Computed values

A Cu-for-Ni substitution (Cu_Ni) in CoNiC₂O₆ (R-3) (1 out of 4) was studied in GGA-PBE (remark: doubtful: the moment doesn't fit the electron count, so bands are partly filled on this k-mesh), where its theoretical largest energy gap near the Fermi level equals 0.430 eV and its theoretical electronic gap between occupied and empty levels equals 0.000 eV.
An Al-for-Si substitution (site 1 of 5) in SnSi<sub>5</sub>C<sub>6</sub> (P3m1, #156) (1 in 15) was studied in GGA-PBEsol, where its theoretical largest energy gap near the Fermi level equals 1.034 eV and its theoretical electronic gap between occupied and empty levels equals 0.000 eV.
Within HSE, neutral antisite Hg on the Cd sublattice (site 2 of 2) in Cd<sub>2</sub>HgS<sub>3</sub> (P3m1, #156) (under -1% of biaxial strain in the (0001) plane ({111} on the underlying cubic axes), 24-atom cell) is found to have a theoretical largest energy gap near the Fermi level of 1.214 eV and a theoretical electronic gap between occupied and empty levels of 1.214 eV.
A neutral vacancy on the Cl sublattice in ordered KI<sub>0.75</sub>Cl<sub>0.25</sub> (Pm-3m, #221) (32-atom cell) was studied in HSE, where its theoretical largest energy gap near the Fermi level equals 4.247 eV, its theoretical electronic gap between occupied and empty levels equals 0.103 eV, its net μ<sub>spin</sub> per cell equals 1 Bohr magnetons and its max. atomic spin moment m<sub>s</sub> equals 0.004 Bohr magnetons.
Within GGA-PBE, LaLiOS (P4/nmm) is found to have a theoretical largest energy gap near the Fermi level of 3.173 eV and a theoretical electronic gap between occupied and empty levels of 3.173 eV.
Within r²SCAN, an In-for-Si substitution (site 4 of 8) in ordered Ge<sub>0.0625</sub>Si<sub>0.9375</sub> (Amm2, #38) (1 in 30) is found to have a theoretical largest energy gap near the Fermi level of 0.393 eV and a theoretical electronic gap between occupied and empty levels of 0.000 eV.
Within rev-vdW-DF2, a neutral Mo-on-Te antisite in MoSeTe (P-6m2) (24-atom cell) is found to have a theoretical largest energy gap near the Fermi level of 0.202 eV and a theoretical electronic gap between occupied and empty levels of 0.000 eV.
ordered Ge<sub>0.5</sub>Si<sub>2.5</sub>N<sub>4</sub> (Pm, #6) was studied in PBEsol0, where its theoretical largest energy gap near the Fermi level equals 6.161 eV and its theoretical electronic gap between occupied and empty levels equals 6.161 eV.
Within GGA-PBE, SiGeN2O (P21) is found to have a theoretical largest energy gap near the Fermi level of 3.639 eV and a theoretical electronic gap between occupied and empty levels of 3.639 eV.
Within r²SCAN, delafossite AgRhO2 (R-3m) is found to have a theoretical largest energy gap near the Fermi level of 0.846 eV and a theoretical electronic gap between occupied and empty levels of 0.846 eV. Experimentally, it has an optical gap of 1.7 eV (the onset of absorption, at an unstated temperature, by diffuse reflectance, on a powder in KBr).
Ta2O5 (Cmmm) was studied in r²SCAN, where its theoretical largest energy gap near the Fermi level equals 2.638 eV and its theoretical electronic gap between occupied and empty levels equals 2.638 eV. Measurements on Ta2O5 (phase not stated) find a band gap of 4.2 eV (300 K).
ZnO (F-43m, #216) was studied in RPBE, where its theoretical largest energy gap near the Fermi level equals 0.765 eV and its theoretical electronic gap between occupied and empty levels equals 0.765 eV. As measured, it has a band gap of 3.27 eV (zinc blende).